Simulation summary

2H-WTe₂ [#194] by evGW0@r2SCAN → calculated Eg 1.15 eV; vs observed: WTe2 (6-layer polytype, Pmn21): band gap 0.03 eV (film, doped, 2 layers, 10 K, ARPES)
Ga2Ge2O7 [C2/m], on the lattice of Sc2Ge2O7 by HSE06 → calculated Eg 3.44 eV
hexagonal NaNbS₂ [#194], in the NaNbSe₂ lattice by HSE06@PBE → calculated Eg 0.65 eV
ScPt6Zn [P4/mmm] by WC → calculated Eg 0.00 eV
hexagonal ordered Rb₀.₅Cs₀.₅ScSe₂ [#187] by HSE06 → calculated Eg 2.33 eV
AgHI2 [I4/mcm], on the lattice of KHI2 by HSE06 → calculated Eg 1.87 eV
trigonal ordered Mg₀.₅Zn₀.₅Se [#156] by DD-RSH-CAM → calculated Eg 3.30 eV
tetragonal NiPtCu₈ [#83] by HSE06 → calculated Eg 0.00 eV
rhombohedral YZr₃Co₆Al₂ [#160] by r²SCAN → calculated Eg 0.00 eV
In3GaP3Sb [R3m], +1.5% uniaxial strain along [1-100] by PBE0 → calculated Eg 1.27 eV
orthorhombic ordered In₀.₅Al₀.₅N [#26], (010) biaxial strain, ε = -1.6% by HSE06 → calculated Eg 2.58 eV; vs observed: In0.5Al0.5N (alloy, wurtzite, P63mc): optical gap 2.56 eV (film, sputtered on sapphire, degenerate n-type 10^20-10^21 cm-3, Burstein-Moss shifted)
InGa2AlSb2As2 [Cm], -3% uniaxial strain along [001] by LDA → calculated Eg 0.00 eV
monoclinic Cu₂MnSnSSe₃ [#8] by HSE06 (remark: doubtful) → calculated Eg 0.88 eV
rhombohedral RbBiSe₂ [#166] by r²SCAN → calculated Eg 1.41 eV
orthorhombic ZrTi₂O [#65] by HSEsol → calculated Eg 0.00 eV
trigonal Al₃AsSb₂ [#156] by HSE06 → calculated Eg 1.10 eV
Sr2TeH2 [I4/mmm] by LMBJ → calculated Eg 2.43 eV
hexagonal LuTe [#187], in the ZrTe lattice by SCAN → calculated Eg 0.00 eV
orthorhombic Nb₅Al [#65] by r2SCAN+SOC → calculated Eg 0.00 eV
orthorhombic CaO₂ [#71], (100) biaxial strain, ε = -1.5% by LDA → calculated Eg 1.80 eV
hcp Hf [P63/mmc] by HSE06 → calculated Eg 0.00 eV; vs observed: band gap 0 eV (a metal, no gap)
tetragonal LaAg₄Zn₂ [#139], in the LaAg₄Al₂ lattice by PBEsol → calculated Eg 0.00 eV
tetragonal Na₂InPS₄ [#121] by DD-r2SCANH → calculated Eg 3.68 eV
FrRhF6 [R-3] by BEEF-vdW → calculated Eg 0.00 eV
trigonal W₂MoSnC₄ [#156] by HSE12s+SOC → calculated Eg 0.00 eV
post-perovskite CaPtO₃ by r2SCAN+SOC → calculated Eg 1.71 eV
rhombohedral LaPd₂Si [#166], in the LaPd₂Ga lattice by optB88-vdW → calculated Eg 0.00 eV
monoclinic ordered Mg₀.₂₅Zn₀.₇₅S₀.₅Te₀.₅ [#5], under uniaxial strain of -0.8% in the [100] direction by GW (G0W0@r2SCAN) → calculated Eg 2.96 eV
rhombohedral Na₂TaBiO₆ [#146], (101̄0) biaxial strain, ε = +1.6% by mBJ → calculated Eg 2.14 eV
trigonal TiMo₂Se₆ [#156] by r2SCAN+D3(BJ) → calculated Eg 0.00 eV
monoclinic ordered Sr₀.₅Ba₀.₅O₂ [#12] by r²SCAN (remark: doubtful: two programs disagree under PBEsol) → calculated Eg 2.94 eV
trigonal ordered Cd₀.₅Hg₀.₅S [#156], superlattice with 3/3 periodicity by AM05 (remark: doubtful: the gap is so narrow that the bands may be crossed or inverted) → calculated Eg 0.13 eV